Calculated properties

With r2SCAN meta-GGA, we obtain for NiPt3 (space group Pmmm) (remark: doubtful: the result may have an error that comes from the set-up or the analysis) a lowest Γ-point phonon frequency excluding acoustic modes (imaginary reported as negative) of -194.8 cm^-1. With rSCAN, we obtain for tetragonal AuAlS₂ (space group I-42d) an average volume per atom of 20.7 A^3/atom. With DFT-LDA, we obtain for tetragonal Ga₂GeTe (space group I-42d) an average volume per atom of 25.6 A^3/atom. With r2SCAN meta-GGA, we obtain for GeSi3 (space group P2/m) (remark: without LO-TO splitting) a top zone-centre optical mode of 503 cm^-1. When Si0.75Ge0.25 (diamond-type random alloy, Fd-3m) is measured, the highest zone-centre phonon is 502 cm⁻¹ (film, 300 K, Raman scattering). Calculations on tetragonal GaAl₄N₂P₃ (space group I-4m2) with r2SCAN meta-GGA yield a lowest Γ-point phonon frequency excluding acoustic modes (imaginary reported as negative) of 97.88 cm^-1. With GGA-PBEsol, we obtain for Cs2NaNbSe4 (space group I-42m) (remark: without LO-TO splitting) a top zone-centre optical mode of 310 cm^-1. With GGA-PBEsol, we obtain for monoclinic InGaAlN₃ (space group Cm) (-0.8% (010) biaxial strain) an average volume per atom of 12.1 A^3/atom. With r²SCAN+rVV10, we obtain for B20 PdAl a computed bandgap energy of 0.00 eV.